Simulation summary

1. Sr$_2$TiSnO$_6$ (strontium titanium tin oxide) [P4/mmm, tetragonal]: SevenNet-l3i5 (machine-learned potential) atomic volume 13.1 A^3/atom
2. InGaS2 [P-6m2], at 1.5 GPa: DFT-LDA atomic volume 21.9 A^3/atom
3. CuPt-ordered In$_{0.5}$Ga$_{0.5}$Sb: PET-MAD-S 1.6 (machine-learned potential) atomic volume 32.0 A^3/atom
4. niobium tungsten titanium oxide (NbWTi2O8) [Pm], ε_biax = -0.5% in the (001) plane: DFT (r2SCAN) atomic volume 10.9 A^3/atom
5. ZrMoS4 [P2/m]: rev-vdW-DF2 atomic volume 19.4 A^3/atom
6. Mg$_3$Ti$_2$O$_7$ (magnesium titanium oxide) [Cmc2$_1$, orthorhombic]: DFT (PBEsol) atomic volume 10.0 A^3/atom
7. Sr2CuCl4I2 [I4/mmm], at 3 GPa: rVV10 atomic volume 29.2 A^3/atom
8. MgZnSiO$_4$ [C2/m, monoclinic], under uniaxial strain of -3% in the [010] direction: CHGNet 0.3.0 (machine-learned potential) atomic volume 10.9 A^3/atom
9. ordered Ga$_{0.5}$Al$_{0.5}$Sb [P3m1, trigonal]: DFT (PBEsol) atomic volume 29.0 A^3/atom
10. LaRu$_2$P$_2$ (lanthanum ruthenium phosphide) [I4/mmm, tetragonal], (110) plane strained biaxially by +1.2%: CHGNet 0.3.0 (machine-learned potential) atomic volume 18.0 A^3/atom
11. YTaBr$_7$Cl [P1, triclinic]: PBE+D3(BJ) atomic volume 32.1 A^3/atom
12. Pt$_5$InP (platinum indium phosphide) [P4/mmm, tetragonal]: PET-MAD-S 1.6 (machine-learned potential) atomic volume 15.8 A^3/atom
13. Ga$_3$AlN$_3$P [P3m1, trigonal], (0001) plane strained biaxially by +1.5%: DFT (PBE) atomic volume 14.0 A^3/atom
14. wurtzite aluminium antimonide, (0001) plane strained biaxially by -1.5%: DFT (PBE) atomic volume 29.4 A^3/atom [lab value: unstrained AlSb (F-43m): volume = 28.86 Å³/atom (diffraction)]
15. Pb [Im-3m]: DFT (PBEsol) atomic volume 29.8 A^3/atom [lab value: Pb (Fm-3m): volume = 30.33 Å³/atom (diffraction)]
16. beta-quartz silicon(IV) oxide, under uniaxial strain of -0.5% in the [0001] direction: BKS (force field) atomic volume 13.8 A^3/atom [lab value: unstrained SiO2 (P6222): volume = 13.23 Å³/atom (diffraction)]
17. Ga2AlBi3 [I-4m2]: MACE-MPA-0 (machine-learned potential) atomic volume 32.7 A^3/atom
18. InGaAsSb [R3m, rhombohedral]: DFT-LDA atomic volume 27.7 A^3/atom
19. AgVS$_2$O$_8$ [C2/m, monoclinic]: PBE+U atomic volume 14.2 A^3/atom
20. LuAg$_2$MnO$_4$ (lutetium silver manganese oxide) [C2/m, monoclinic]: SevenNet-0 (machine-learned potential) atomic volume 14.4 A^3/atom
21. Ga$_3$AlN$_2$P$_2$ [Cm, monoclinic]: PET-MAD-S 1.6 (machine-learned potential) atomic volume 15.5 A^3/atom
22. ordered Sn$_{0.5}$Si$_{0.5}$O$_2$ [Cmmm, orthorhombic], at 3 GPa: PET-OMAD-S (machine-learned potential) atomic volume 9.8 A^3/atom
23. ZrPtP$_2$Cl$_2$ [P2/m, monoclinic]: DFT (r2SCAN) atomic volume 20.8 A^3/atom
24. 4H-germanium [P6$_3$/mmc, hexagonal], (0001) plane strained biaxially by +1%: Tersoff (force field) atomic volume 23.0 A^3/atom [lab value: unstrained Ge (Fd-3m): volume = 22.64 Å³/atom (298 K, diffraction)]